Computed values

At the r2SCAN level, Sc$_2$ZnGa [P4/mmm] shows an a of 4.711 Å, a length of lattice vector c of 3.331 Å, a crystal density of 5.053 g/cm3 and a ⟨d$_{NN}$⟩ of 2.885 Å. According to r2SCAN, Pt$_2$CoAl$_3$ [P4/mmm] (+1.5% uniaxial strain along [110]) has an a of 2.856 Å, a length of lattice vector c of 9.857 Å, a crystal density of 10.95 g/cm3, a ⟨d$_{NN}$⟩ of 2.562 Å, a shortest Co–neighbor distance in the first coordination shell of 2.458 Å and a maximum first-shell bond length around cobalt of 2.479 Å. At the r2SCAN level, Rb$_2$MgZn$_2$Se$_4$ [C2/m] shows an a of 15.75 Å, a unit-cell parameter b of 4.020 Å, a length of lattice vector c of 7.934 Å, a crystal density of 4.460 g/cm3, a ⟨d$_{NN}$⟩ of 2.703 Å and an interaxial angle β in the conventional cell of 108.0 deg. At the r2SCAN level, Mg$_2$Zn$_3$O$_5$ [I$\bar{4}$m2] (at 3 GPa) shows an a of 3.209 Å, a length of lattice vector c of 22.53 Å, a crystal density of 4.647 g/cm3, a ⟨d$_{NN}$⟩ of 1.957 Å, a shortest Zn–neighbor distance in the first coordination shell of 1.964 Å and a maximum first-shell bond length around zinc of 1.968 Å. According to r2SCAN, Li$_6$S$_2$Se [I4/mmm] has an a of 4.091 Å, a length of lattice vector c of 17.39 Å, a crystal density of 2.108 g/cm3 and a ⟨d$_{NN}$⟩ of 2.494 Å. At the HSE06 level, Cd2HgZnTe4 [P3m1] shows an a of 4.559 Å, a length of lattice vector c of 15.01 Å, a crystal density of 6.153 g/cm3, a ⟨d$_{NN}$⟩ of 2.774 Å, a shortest Cd–neighbor distance in the first coordination shell of 2.819 Å and a maximum first-shell bond length around cadmium of 2.845 Å. According to r2SCAN, FrKBr$_2$ [R$\bar{3}$m] has an a of 4.925 Å, a length of lattice vector c of 24.82 Å, a crystal density of 4.032 g/cm3, a ⟨d$_{NN}$⟩ of 3.442 Å and an average distance from Fr to its 6 nearest neighbors of 3.684 Å. According to PBEsol, YScIn2N4 [R-3m] has an a of 3.327 Å, a length of lattice vector c of 31.51 Å, a crystal density of 6.919 g/cm3, a ⟨d$_{NN}$⟩ of 2.315 Å, a shortest N–neighbor distance in the first coordination shell of 2.269 Å and a maximum first-shell bond length around nitrogen of 2.355 Å. At the HSE06 level, Ag$_2$InGaSe$_2$Te$_2$ [C2] (+2% biaxial strain in the (001) plane) shows an a of 9.064 Å, a unit-cell parameter b of 12.19 Å, a length of lattice vector c of 6.223 Å, a crystal density of 5.581 g/cm3, a ⟨d$_{NN}$⟩ of 2.598 Å and a shortest Se–neighbor distance in the first coordination shell of 2.464 Å. At the r2SCAN level, Ga$_2$AlPSb$_2$ [Imm2] shows an a of 4.177 Å, a unit-cell parameter b of 12.54 Å, a length of lattice vector c of 5.907 Å, a crystal density of 4.732 g/cm3 and a ⟨d$_{NN}$⟩ of 2.469 Å. Measurements on Li2SiO3 (Cmc21) find a = 9.394, b = 5.404, c = 4.649 Å (298 K, diffraction, on the paper's own axes) and a density of 2.52 g/cm³ (298 K). According to r2SCAN, Li$_2$SiO$_3$ [Cmc2$_1$] has an a of 9.354 Å, a unit-cell parameter b of 5.354 Å, a length of lattice vector c of 4.654 Å, a crystal density of 2.564 g/cm3 and a ⟨d$_{NN}$⟩ of 1.718 Å. At the r2SCAN level, Al$_3$NPAs [Imm2] shows an a of 3.676 Å, a unit-cell parameter b of 3.679 Å, a length of lattice vector c of 15.15 Å, a crystal density of 3.257 g/cm3, a ⟨d$_{NN}$⟩ of 2.183 Å and a shortest As–neighbor distance in the first coordination shell of 2.379 Å. According to r2SCAN, Hg2PdCu3 [P-3m1] has an a of 4.383 Å, a length of lattice vector c of 5.426 Å, a crystal density of 12.85 g/cm3 and a ⟨d$_{NN}$⟩ of 2.656 Å. At the r2SCAN level, Rb$_2$LiRhBr$_6$ [P$\bar{3}$m1] (+1% uniaxial strain along [11-20]) shows an a of 7.380 Å, a length of lattice vector c of 6.426 Å, a crystal density of 4.138 g/cm3, a ⟨d$_{NN}$⟩ of 2.746 Å, a shortest Rb–neighbor distance in the first coordination shell of 3.604 Å and a maximum first-shell bond length around rubidium of 3.730 Å. According to HSE06, Cd$_3$S$_2$Se [Immm] (at 0.5 GPa) has an a of 3.900 Å, a unit-cell parameter b of 5.527 Å, a length of lattice vector c of 11.71 Å, a crystal density of 6.319 g/cm3, a ⟨d$_{NN}$⟩ of 2.718 Å and a shortest Cd–neighbor distance in the first coordination shell of 2.697 Å. At the r2SCAN level, Al$_2$BAs$_3$ [P3m1] shows an a of 3.814 Å, a length of lattice vector c of 9.479 Å, a crystal density of 4.027 g/cm3, a ⟨d$_{NN}$⟩ of 2.270 Å, a shortest As–neighbor distance in the first coordination shell of 2.078 Å and a maximum first-shell bond length around arsenic of 2.461 Å. At the r2SCAN level, Hf$_8$Rh$_2$AgAu [I4/mmm] shows an a of 4.574 Å, a length of lattice vector c of 22.39 Å, a crystal density of 13.74 g/cm3, a ⟨d$_{NN}$⟩ of 2.901 Å, a shortest Ag–neighbor distance in the first coordination shell of 2.983 Å and a maximum first-shell bond length around silver of 3.235 Å. Measurements on CaMg2Sb2 (P-3m1) find a = 4.649, c = 7.561 Å (polycrystal, powder X-ray diffraction) and a density of 3.95 g/cm³ (Al2CaSi2 type, direct density measurement). At the PBEsol level, CaMg$_2$Sb$_2$ [P$\bar{3}$m1] shows an a of 4.643 Å, a length of lattice vector c of 7.464 Å, a crystal density of 3.959 g/cm3, a ⟨d$_{NN}$⟩ of 2.920 Å, a shortest Sb–neighbor distance in the first coordination shell of 2.843 Å and a maximum first-shell bond length around antimony of 3.230 Å. At the r2SCAN level, Hf2ZrIr6Pt3 [C2/m] (+1.5% biaxial strain in the (001) plane) shows an a of 9.790 Å, a unit-cell parameter b of 5.724 Å, a length of lattice vector c of 6.810 Å, a crystal density of 19.03 g/cm3, a ⟨d$_{NN}$⟩ of 2.789 Å and a shortest Zr–neighbor distance in the first coordination shell of 2.799 Å. As measured, ThNBr (P4/nmm) has a = 4.11, c = 7.468 Å (PbFCl type). At the r2SCAN level, ThNBr [P4/nmm] shows an a of 4.072 Å, a length of lattice vector c of 8.143 Å, a crystal density of 8.019 g/cm3, a ⟨d$_{NN}$⟩ of 2.677 Å, a shortest N–neighbor distance in the first coordination shell of 2.342 Å and a maximum first-shell bond length around nitrogen of 2.342 Å. At the r2SCAN level, ScAlN2 [R3m] (at 12 GPa) shows an a of 3.186 Å, a length of lattice vector c of 15.97 Å, a crystal density of 3.547 g/cm3, a ⟨d$_{NN}$⟩ of 1.909 Å, a shortest Sc–neighbor distance in the first coordination shell of 2.006 Å and a maximum first-shell bond length around scandium of 2.098 Å. At the r2SCAN level, ZrMoN [P4/nmm] (+1% uniaxial strain along [110]) shows an a of 3.230 Å, a length of lattice vector c of 7.783 Å, a crystal density of 8.228 g/cm3, a ⟨d$_{NN}$⟩ of 2.214 Å, a shortest Mo–neighbor distance in the first coordination shell of 2.187 Å and a maximum first-shell bond length around molybdenum of 2.187 Å. According to r2SCAN+D3(BJ), Hf$_4$S$_2$Se$_5$Te [P3m1] has an a of 3.743 Å, a length of lattice vector c of 24.86 Å, a crystal density of 7.160 g/cm3 and a ⟨d$_{NN}$⟩ of 2.643 Å. According to r2SCAN, CsF6NaSe [P312, No. 149] (ε_biax = +1% in the (0001) plane) has an a of 5.822 Å, a length of lattice vector c of 6.260 Å, a crystal density of 3.152 g/cm3, a ⟨d$_{NN}$⟩ of 2.109 Å, a shortest Cs–neighbor distance in the first coordination shell of 3.009 Å and a maximum first-shell bond length around cesium of 3.009 Å. At the r2SCAN level, Ag$_2$CdSnSe$_2$Te$_2$ [Fmm2] shows an a of 8.711 Å, a unit-cell parameter b of 8.962 Å, a length of lattice vector c of 12.67 Å, a crystal density of 5.776 g/cm3 and a ⟨d$_{NN}$⟩ of 2.666 Å. According to r2SCAN, BaTeSe$_2$ [P4mm] (+1% biaxial strain in the (001) plane) has an a of 5.467 Å, a length of lattice vector c of 4.335 Å, a crystal density of 5.420 g/cm3, a ⟨d$_{NN}$⟩ of 2.975 Å, a shortest Se–neighbor distance in the first coordination shell of 2.809 Å and a maximum first-shell bond length around selenium of 2.809 Å. At the r2SCAN level, InCu$_2$Bi [Pmmn] shows an a of 4.312 Å, a unit-cell parameter b of 5.092 Å, a length of lattice vector c of 7.221 Å, a crystal density of 9.446 g/cm3 and a ⟨d$_{NN}$⟩ of 2.614 Å. At the HSE06 level, AgRhS$_2$ [R$\bar{3}$m] shows an a of 3.541 Å, a length of lattice vector c of 21.31 Å, a crystal density of 5.917 g/cm3 and a ⟨d$_{NN}$⟩ of 2.363 Å. At the PBEsol level, RbLi2Sb [R-3m, #166] shows an a of 4.753 Å, a length of lattice vector c of 17.93 Å, a crystal density of 3.141 g/cm3 and a ⟨d$_{NN}$⟩ of 2.910 Å. At the r2SCAN level, KTlBa2Br6 [R3] shows an a of 8.338 Å, a length of lattice vector c of 21.38 Å, a crystal density of 3.860 g/cm3 and a ⟨d$_{NN}$⟩ of 3.225 Å. According to r2SCAN+rVV10, TlCdFBr$_2$ [P2$_1$/m] (+1% biaxial strain in the (001) plane) has an a of 8.009 Å, a unit-cell parameter b of 4.081 Å, a crystal density of 6.108 g/cm3, a ⟨d$_{NN}$⟩ of 2.511 Å, a shortest Br–neighbor distance in the first coordination shell of 2.724 Å and a maximum first-shell bond length around bromine of 2.843 Å. Experiment gives Rb3TaO8 (I-42m) a = 7.063 Å (powder X-ray diffraction). According to PBEsol, Rb$_3$TaO$_8$ [I$\bar{4}$2m] has an a of 7.063 Å, a length of lattice vector c of 7.962 Å, a crystal density of 4.727 g/cm3 and a ⟨d$_{NN}$⟩ of 1.868 Å.